{"compound": "BS₉Zn₈", "space_group": "Cm", "system": "intermediate pair configuration", "method": "r²SCAN+D3(BJ)", "calculated largest energy gap near the Fermi level [eV]": 2.764, "calculated highest occupied to lowest unoccupied eigenvalue gap [eV]": 0.000}
{"compound": "CsMg2Zn2As3", "space_group": "P-4m2", "system": "Ba substituting for Cs, 1 in 4", "method": "HSE06", "calculated largest energy gap near the Fermi level [eV]": 1.374, "calculated highest occupied to lowest unoccupied eigenvalue gap [eV]": 0.000}
{"compound": "BMg₃N₃", "space_group": "P4/mmm", "method": "GW (G0W0@HSE06)", "calculated largest energy gap near the Fermi level [eV]": 1.425, "calculated highest occupied to lowest unoccupied eigenvalue gap [eV]": 1.425}
{"compound": "As₂Ca₂Sr", "space_group": "P-3m1", "method": "r²SCAN0", "calculated largest energy gap near the Fermi level [eV]": 3.079, "calculated highest occupied to lowest unoccupied eigenvalue gap [eV]": 3.079}
{"compound": "Pb₃S₂Te₃Zn₂", "space_group": "Cm", "system": "neutral lead antisite on the tellurium site (PbTe) (site 3 of 3), cell size N_atoms = 30", "method": "PBE0", "calculated largest energy gap near the Fermi level [eV]": 1.371, "calculated highest occupied to lowest unoccupied eigenvalue gap [eV]": 1.371}
{"compound": "Ga₂O₄Sr", "space_group": "I-42d", "system": "neutral strontium vacancy (VSr), cell size N_atoms = 28", "method": "DD-r²SCANH", "remark": "doubtful: the run may have ended in a false, metastable or unconverged electronic or spin state", "calculated largest energy gap near the Fermi level [eV]": 3.902, "calculated highest occupied to lowest unoccupied eigenvalue gap [eV]": 0.000, "observed": "undoped Ga2O4Sr (phase not stated): optical gap = 4.7 eV (optical absorption)"}
{"compound": "Mg2Pb5Se7", "space_group": "P-1", "system": "Au substituting for Mg, 1 in 4", "method": "HSE06", "calculated largest energy gap near the Fermi level [eV]": 0.790, "calculated highest occupied to lowest unoccupied eigenvalue gap [eV]": 0.000}
{"compound": "fergusonite LaNbO4", "space_group": "C2/c", "system": "Sb substituting for Nb, 1 in 4", "method": "vdW-DF2", "remark": "doubtful: the cell's symmetry or starting geometry may have kept it from a lower structure", "calculated largest energy gap near the Fermi level [eV]": 3.622, "calculated highest occupied to lowest unoccupied eigenvalue gap [eV]": 3.622, "observed": "LaNbO4 (C2/c): optical gap = 4.35 eV (from a fit that allows for excitons, at an unstated temperature, by diffuse reflectance, on a powder)"}
{"compound": "alpha-PbO2", "space_group": "Pbcn", "system": "Y substituting for Pb, 1 in 8", "method": "PBE0", "calculated largest energy gap near the Fermi level [eV]": 0.517, "calculated highest occupied to lowest unoccupied eigenvalue gap [eV]": 0.517, "total spin magnetic moment of the cell [μB]": 1, "largest single-site spin moment (m_max) [μB]": 0.374, "observed": "undoped PbO2 (β, P42/mnm): optical gap = 1.7 eV"}
{"compound": "Sb₂Se₂Te", "space_group": "R3m", "method": "HISS", "calculated largest energy gap near the Fermi level [eV]": 0.688, "calculated highest occupied to lowest unoccupied eigenvalue gap [eV]": 0.688}
{"compound": "NaGeSbO5", "space_group": "C2/c", "system": "S substituting for O (site 2 of 3), 1 in 20", "method": "PBE0", "calculated largest energy gap near the Fermi level [eV]": 3.905, "calculated highest occupied to lowest unoccupied eigenvalue gap [eV]": 3.905}
{"compound": "MgS₃Zn₂", "space_group": "I-4m2", "system": "neutral sulfur vacancy (VS) (next to 4 Zn), cell size N_atoms = 30", "method": "r2SCAN", "calculated largest energy gap near the Fermi level [eV]": 2.711, "calculated highest occupied to lowest unoccupied eigenvalue gap [eV]": 2.711}
{"compound": "GdGe₂MnO₇", "space_group": "Cmme", "system": "neutral gadolinium antisite on the manganese site (GdMn), cell size N_atoms = 44", "method": "HSEsol", "calculated largest energy gap near the Fermi level [eV]": 3.596, "calculated highest occupied to lowest unoccupied eigenvalue gap [eV]": 3.596, "total spin magnetic moment of the cell [μB]": 47, "largest single-site spin moment (m_max) [μB]": 6.942}
{"compound": "CdHg₆Se₈Zn", "space_group": "P-42m", "system": "neutral mercury vacancy (VHg) (site 3 of 3), cell size N_atoms = 32", "method": "HSE06", "calculated largest energy gap near the Fermi level [eV]": 0.543, "calculated highest occupied to lowest unoccupied eigenvalue gap [eV]": 0.000}
{"compound": "InGa3PSb3", "space_group": "Amm2", "system": "As substituting for Sb (next to 3 Ga and 1 In), 1 in 12", "method": "r²SCAN+D3(BJ)", "calculated largest energy gap near the Fermi level [eV]": 0.366, "calculated highest occupied to lowest unoccupied eigenvalue gap [eV]": 0.366}
{"compound": "brownmillerite-type Al₂Ca₂O₅", "system": "selenium at the aluminum position (SeAl) (4-fold site), 1 of 8 replaced", "method": "PBEsol", "remark": "doubtful", "calculated largest energy gap near the Fermi level [eV]": 1.441}
{"compound": "SeTeZr", "space_group": "P2₁/m", "system": "bromine at the tellurium position (BrTe), 6.25% Br substitution", "method": "HSE06+D3(BJ)", "calculated largest energy gap near the Fermi level [eV]": 0.234, "calculated highest occupied to lowest unoccupied eigenvalue gap [eV]": 0.000}
{"compound": "Ge₄SSe₄Sn", "space_group": "Cm", "system": "neutral selenium interstitial (Seᵢ), cell size N_atoms = 30", "method": "HSE06", "calculated largest energy gap near the Fermi level [eV]": 0.364, "calculated highest occupied to lowest unoccupied eigenvalue gap [eV]": 0.364}
{"compound": "antifluorite GeMg₂", "system": "arsenic at the magnesium position (AsMg), 1 of 32 replaced", "method": "r2SCAN", "calculated largest energy gap near the Fermi level [eV]": 0.337, "calculated highest occupied to lowest unoccupied eigenvalue gap [eV]": 0.000, "observed": "undoped GeMg2 (Fm-3m): band gap = 0.57 eV (0 K, indirect)"}
{"compound": "AlAs₂Ga₃Sb₂", "space_group": "P1", "system": "neutral gallium vacancy (VGa) (site 1 of 3), cell size N_atoms = 32", "method": "HSE06", "calculated largest energy gap near the Fermi level [eV]": 0.522, "calculated highest occupied to lowest unoccupied eigenvalue gap [eV]": 0.000}
{"compound": "HfSSe₉Sn₄", "system": "freestanding sheet", "method": "HISS", "calculated largest energy gap near the Fermi level [eV]": 1.288, "calculated highest occupied to lowest unoccupied eigenvalue gap [eV]": 1.288}
{"compound": "BaIrO₆Pt", "space_group": "P312", "system": "neutral oxygen vacancy (VO), cell size N_atoms = 27", "method": "B3LYP", "calculated largest energy gap near the Fermi level [eV]": 1.366, "calculated highest occupied to lowest unoccupied eigenvalue gap [eV]": 1.366, "total spin magnetic moment of the cell [μB]": 7, "largest single-site spin moment (m_max) [μB]": 1.206}
{"compound": "BiFS", "system": "freestanding sheet", "method": "HSE06", "calculated largest energy gap near the Fermi level [eV]": 2.782, "calculated highest occupied to lowest unoccupied eigenvalue gap [eV]": 2.782}
{"compound": "C-type O₃Sc₂", "method": "GW (G0W0@r²SCAN)", "calculated largest energy gap near the Fermi level [eV]": 6.239, "calculated highest occupied to lowest unoccupied eigenvalue gap [eV]": 6.239, "observed": "band gap = 6.0 eV (approximate)"}
{"compound": "beta-Al₂O₅Ti", "space_group": "Cmcm", "system": "antimony at the titanium position (SbTi), 1 of 6 replaced", "method": "r2SCAN", "calculated largest energy gap near the Fermi level [eV]": 3.127, "calculated highest occupied to lowest unoccupied eigenvalue gap [eV]": 0.337}
{"compound": "Ag₃NO₃Se", "space_group": "R3c", "system": "iodine at the selenium position (ISe), 1 of 4 replaced", "method": "HSE06", "calculated largest energy gap near the Fermi level [eV]": 1.556, "calculated highest occupied to lowest unoccupied eigenvalue gap [eV]": 0.000}
{"compound": "Ca₆O₈Ti", "space_group": "Fm-3m", "method": "HSE06", "calculated largest energy gap near the Fermi level [eV]": 5.177, "calculated highest occupied to lowest unoccupied eigenvalue gap [eV]": 5.177}
{"compound": "Al5NAs4", "space_group": "Cm", "system": "neutral F interstitial, 30-atom cell", "method": "HSE06", "calculated largest energy gap near the Fermi level [eV]": 1.584, "calculated highest occupied to lowest unoccupied eigenvalue gap [eV]": 0.000}
{"compound": "chalcopyrite AlCuS₂", "space_group": "I-42d", "system": "antimony at the sulfur position (SbS), 1 of 16 replaced", "method": "HSE12s", "calculated largest energy gap near the Fermi level [eV]": 1.440, "calculated highest occupied to lowest unoccupied eigenvalue gap [eV]": 0.000, "total spin magnetic moment of the cell [μB]": 1, "largest single-site spin moment (m_max) [μB]": 0.412, "observed": "undoped AlCuS2 (I-42d): band gap = 3.6 eV (direct)"}
{"compound": "CaI2", "space_group": "R-3m", "system": "S substituting for I, 1 in 24", "method": "B1WC", "calculated largest energy gap near the Fermi level [eV]": 3.161, "calculated highest occupied to lowest unoccupied eigenvalue gap [eV]": 1.405, "total spin magnetic moment of the cell [μB]": 1, "observed": "undoped CaI2 (P-3m1): band gap = 6.0 eV"}
{"compound": "monoclinic BaBiO₃", "space_group": "C2/m", "system": "arsenic at the bismuth position (AsBi) (site 1 of 2), 25% As substitution", "method": "PBEsol", "remark": "doubtful", "calculated largest energy gap near the Fermi level [eV]": 0.866}
{"compound": "MgCdZn3O5", "space_group": "Cm", "method": "HSE06", "calculated largest energy gap near the Fermi level [eV]": 2.348, "calculated highest occupied to lowest unoccupied eigenvalue gap [eV]": 2.348}